Computed values

Formula; Space group; Case; Method; Remark; Result; observed
NaLaHf₂O₆; #25; -; DFT-PBEsol; -; calculated smallest direct gap 3.855 eV; -
Nb₄CN₃; #65; -; DFT-PBE; -; elastic Debye temperature 649.5 K; -
WMo3S8; P-6m2; -; GW (G₀W₀@PBEsol); -; calculated band gap 1.27 eV; -
Ag₂NiSn; #225; on the lattice of Cu2NiSn; DFT-PBEsol; -; "mean distance to the nearest neighbour 2.586 Å; mean distance from the Ag site to its 8 nearest neighbours 2.586 Å"; -
α-PbO2-type SnO₂; -; -2% biaxial strain in the (010) plane; DFT-PBEsol; without LO-TO splitting; highest zone-center phonon frequency 731 cm-1; unstrained SnO2 (rutile, P42/mnm): highest zone-centre phonon 777 cm⁻¹ (single crystal, B2g mode)
Pb₂ZrSnO₆; #8; +1.2% biaxial strain in the (001) plane; DFT-PBEsol; -; "lattice constant a 8.375 Å; lattice constant b 8.302 Å; lattice constant c 4.119 Å; density 8.354 g/cm³; mean distance to the nearest neighbour 2.111 Å; shortest distance from O to its first shell of neighbours 2.008 Å"; -
Nb₂CO; #156; -; DFT-PBE; without LO-TO splitting; highest zone-center phonon frequency 655 cm-1; -
ordered Hf₀.₅Zr₀.₅N; #123; -; SevenNet-0 (machine-learned potential); -; lowest optical phonon at the zone centre (negative if imaginary) -40.26 cm⁻¹; -
RuCu₂Co₃; #156; -; MACE-MPA-0 (machine-learned potential); without LO-TO splitting; highest zone-center phonon frequency 243 cm-1; -
argutite (GeO₂); -; at 3 GPa; DFT-PBEsol; -; hole mass (harmonic mean over directions) 1.250 m_e; -
Sr₂PbNbO₆; #123; on the lattice of Sr2TiNbO6; DFT-PBEsol; -; density of states within about 0.2 eV of the Fermi level 0.265 states/eV per atom; -
TeBr2; P42/mnm; at 1 GPa; r²SCAN+D3(BJ); -; volume 38.6 Å³/atom; -
CuAl; #221; -; PBE+SOC; -; volume 13.4 Å³/atom; CuAl (C2/m): volume 14.03 Å³/atom (diffraction)
PbSnSTe; Pmmn; +2.4% uniaxial strain along [001]; DFT-r2SCAN; -; volume 29.9 Å³/atom; -
MnCoOS; Cm; +2% uniaxial strain along [010]; DFT-PBE; -; "lattice constant a 5.942 Å; lattice constant b 3.359 Å; lattice constant c 5.578 Å; density 4.862 g/cm³; mean distance to the nearest neighbour 2.006 Å; shortest distance from Mn to its first shell of neighbours 1.998 Å"; -
La₂Zr₂O₇ pyrochlore; -; -; DFT (LDA); -; mean electron effective mass 0.97 m_e; -